First-principles data

Nb2MoNi (P4/mmm)
functional: PBEsol
remark: without LO-TO splitting
highest Γ-point phonon frequency: 251 cm-1

AlCuRuNb (F-43m)
functional: r²SCAN
remark: without LO-TO splitting
highest Γ-point phonon frequency: 287 cm-1

Ir4YSr (F-43m)
functional: r²SCAN
remark: without LO-TO splitting
highest Γ-point phonon frequency: 202 cm-1

changchengite (BiIrS)
functional: r²SCAN
remark: without LO-TO splitting
highest Γ-point phonon frequency: 329 cm-1
experimental value: highest zone-centre phonon = 328.8 cm⁻¹ (single crystal, 295 K, Raman)

AuCa2 (Cmce)
functional: HSE06
remark: without LO-TO splitting
highest Γ-point phonon frequency: 174 cm-1

Al3Sc2 (P4/m)
functional: PBEsol
remark: without LO-TO splitting
highest Γ-point phonon frequency: 305 cm-1

Co3Fe2Mn (P4/mmm), +1.2% (110) biaxial strain
functional: MEAM (force field)
remark: without LO-TO splitting
highest Γ-point phonon frequency: 280 cm-1

HfSi3CGe3 (R3m)
functional: PBEsol
remark: without LO-TO splitting
highest Γ-point phonon frequency: 682 cm-1

Hg2Zn4S5Se (R3m), +2% biaxial strain in the (0001) plane, other dimensions held
functional: HSE06
remark: without LO-TO splitting
highest Γ-point phonon frequency: 322 cm-1

BiTeBr (P2_1/m)
functional: r²SCAN+D3(BJ)
remark: without LO-TO splitting
highest Γ-point phonon frequency: 157 cm-1
experimental value: BiTeBr (ambient-pressure layered phase, BiTeI type, P3m1): highest zone-centre phonon = 152 cm⁻¹ (single crystal, 300 K, Raman spectroscopy)

PbSi3 (P-4m2)
functional: r²SCAN
remark: without LO-TO splitting
highest Γ-point phonon frequency: 446 cm-1

VAu3SSe3 (R3m), keeping the Ag3VSSe3 lattice
functional: HSE06
remark: without LO-TO splitting
highest Γ-point phonon frequency: 386 cm-1